First-principles data

DFT (r2SCAN) run on Pb2WO5 (lead tungsten oxide) (space group C2/m, no. 12) finished: calculated E_g (direct) = 3.59 eV; vs lab value: Pb2WO5 (C2/c): band gap = 3.4 eV (powder, UV/Vis reflectance edge)
hybrid DFT (HSE06) run on BaMg2P2 (barium magnesium phosphide) (space group P-3m1, no. 164) finished: calculated E_g (direct) = 2.50 eV
hybrid DFT (HSE06) run on ZnMoO4 (space group P2/c) finished: calculated E_g (direct) = 3.56 eV; vs lab value: band gap = 3.22 eV (wolframite)
hybrid DFT (HSE06) run on Ag3NbTe4 (silver niobium telluride) (space group P-43m, no. 215) finished: calculated E_g (direct) = 2.02 eV
hybrid DFT (HSE06) run on LiZn2AlTe4 (space group Pnma) finished: calculated E_g (direct) = 2.40 eV
hybrid DFT (HSE06) run on Cs2Sn2Se3 (cesium tin selenide) (space group I213, no. 199) finished: calculated E_g (direct) = 1.43 eV
r2SCAN+rVV10 run on Th2N2ICl (space group P4mm, no. 99) finished: calculated E_g (direct) = 3.03 eV
hybrid DFT (HSE06) run on GaAl3O6 (gallium aluminum oxide) (space group Cm, no. 8) finished: calculated E_g (direct) = 5.88 eV; vs lab value: GaAl3O6 (alloy, R-3c): band gap = 7.88 eV (film, XPS energy-loss onset)
hybrid DFT (HSE06) run on cubic perovskite SrSiO3 finished: calculated E_g (direct) = 5.41 eV
hybrid DFT (HSE06) run on Rb2PdF4 (rubidium palladium fluoride) (space group C2/m, no. 12) finished: calculated E_g (direct) = 4.53 eV
hybrid DFT (HSE06) run on Sn2TeO7 (space group C2221) finished: calculated E_g (direct) = 2.64 eV
hybrid DFT (HSE06) run on B2SeS (space group P2/m, no. 10) finished: calculated E_g (direct) = 3.01 eV
hybrid DFT (HSE06) run on AcOI (space group P4/nmm, no. 129) finished: calculated E_g (direct) = 4.81 eV
hybrid DFT (HSE06) run on Ba2OTe (space group P4/nmm) finished: calculated E_g (direct) = 2.65 eV; vs lab value: optical gap = 2.93 eV (for light polarised perpendicular to c, at an unstated temperature, by optical absorption, on a thin flake of a single crystal)
DFT (r2SCAN) run on Cs2Li3InS4 (cesium lithium indium sulfide) (space group Ibam, no. 72) finished: calculated E_g (direct) = 3.49 eV
DFT (r2SCAN) run on K2Na2Ca3H10 (potassium sodium calcium hydride) (space group I4/mmm, no. 139) finished: calculated E_g (direct) = 3.95 eV
hybrid DFT (HSE06) run on KMgP (space group P4/nmm) finished: calculated E_g (direct) = 2.63 eV
hybrid DFT (HSE06) run on TlSbO2 (space group C2/c, no. 15) finished: calculated E_g (direct) = 2.91 eV
hybrid DFT (HSE06) run on BaThI6 (barium thorium iodide) (space group P-31c, no. 163) finished: calculated E_g (direct) = 4.24 eV
HSE06+D3 run on Nb6Mo3O18(SeO3)4(SeO4)2 (space group Cm, no. 8) finished: calculated E_g (direct) = 4.17 eV, ρ_calc = 4.32 g/cm3, decomposition energy (negative if stable) = 53 meV atom⁻¹
DFT (r2SCAN) run on Rb4CdO3 (space group C2/c) finished: calculated E_g (direct) = 1.67 eV
hybrid DFT (HSE06) run on Be3N2 (beryllium nitride) (space group P63/mmc, no. 194) finished: calculated E_g (direct) = 6.17 eV; vs lab value: Be3N2 (Ia-3): band gap = 3.8 eV (film, ellipsometry)
hybrid DFT (HSE06) run on K3LuI6 (space group C2) finished: calculated E_g (direct) = 4.85 eV
hybrid DFT (HSE06) run on Cu2HfI6 (copper hafnium iodide) (space group C2, no. 5) finished: calculated E_g (direct) = 2.21 eV
hybrid DFT (HSE06) run on Hg4SiO4 (space group I41/a, no. 88) finished: calculated E_g (direct) = 1.86 eV
r2SCAN+rVV10 run on CsSnCl3 (cesium tin chloride) (space group Pnma, no. 62) finished: calculated E_g (direct) = 3.62 eV; vs lab value: CsSnCl3 (Pm-3m): optical gap = 2.83 eV (at room temperature, by diffuse reflectance, on a powder)
hybrid DFT (HSE06) run on AcSi2P2N7 (space group Pmn21, no. 31) finished: calculated E_g (direct) = 5.70 eV, calculated band gap with SOC = 5.46 eV
HSE06+D3 run on CsAs4O6Cl (space group P6/mmm, no. 191) finished: calculated E_g (direct) = 4.93 eV, ρ_calc = 4.19 g/cm3, decomposition energy (negative if stable) = -22 meV atom⁻¹
hybrid DFT (HSE06) run on Cs3LuAs2 (cesium lutetium arsenide) (space group Immm, no. 71) finished: calculated E_g (direct) = 0.83 eV
DFT (r2SCAN) run on Mg2Mo3O8 (space group R3m) finished: calculated E_g (direct) = 1.58 eV
hybrid DFT (HSE06) run on Ba3Ga2O5Br2 (space group I4/mmm, no. 139) finished: calculated E_g (direct) = 2.94 eV
hybrid DFT (HSE06) run on KBa2AlTe4 (space group I-42m) finished: calculated E_g (direct) = 2.42 eV